Calculated properties

compound & space group & system & theory & remark & result & measured \\
\hline
monoclinic HfSnSSe₃ & #8 & - & rVV10 & doubtful: it relaxed to a cell whose proportions differ from the given one's by over 8% & shear modulus (Hill average) 19.34 GPa; Young's modulus (Hill average) 48.98 GPa; elastic constant C11 109.7 GPa; elastic constant C12 26.76 GPa; elastic constant C13 12.58 GPa & - \\
trigonal Pt₃MoSe₂Te₆ & #156 & - & r2SCAN+rVV10 & - & formation energy -0.10 eV/atom & - \\
marcasite FeS₂ & #58 & under 8 GPa pressure & B1WC & - & calculated band gap 2.24 eV & - \\
cubic CdTe & - & (110) plane strained biaxially by +1% & r²SCAN & - & density 5.591 g/cm³; mean distance to the nearest neighbour 2.846 Å; shortest distance from Te to its first shell of neighbours 2.846 Å; longest distance from Te to its first shell of neighbours 2.854 Å; strain normal to the (110) plane -0.898 % & unstrained CdTe (F-43m): density = 5.84 g/cm³ \\
orthorhombic NbCoNiSi₂ & #22 & - & GGA-PBEsol & - & density of states within about 0.4 eV of the Fermi level 0.635 states/eV per atom; spin polarisation near the Fermi level 2.38 %; highest zone-centre vibration of the computed cell 550.5 cm⁻¹; largest spin moment on one atom 0.188 μB; energy of mixing from NbNi2Si2 and NbCo2Si2 in the I4/mmm structure 13.01 meV/atom & - \\
orthorhombic SiO₂ & #40 & - & HSE & - & calculated smallest direct gap 7.471 eV & SiO2 (P42/mnm): optical gap = 8.75 eV (single crystal, 290 K, optical absorption threshold) \\
Ba4Ga4Al3Si & I-42m & - & vdW-DF2 & doubtful & density of states within about 0.4 eV of the Fermi level 0.439 states/eV per atom & - \\
orthorhombic LuTiNO₂ & #24 & - & GGA-PBEsol & - & volume 11.1 Å³/atom & - \\
In3AlN4 & R3m & - & HISS & - & calculated band gap 1.93 eV & - \\
Sr4P2HBr & R-3m & - & HSE & doubtful: it includes the strain energy of another functional's geometry & formation energy -1.31 eV/atom & - \\
Cd5SSe4 & R3m & - & r2SCAN-L & - & formation energy -0.72 eV/atom & - \\
tetragonal CsRbNa₂S₂ & #99 & - & GGA-PBEsol & - & elastic Debye temperature 208.1 K & - \\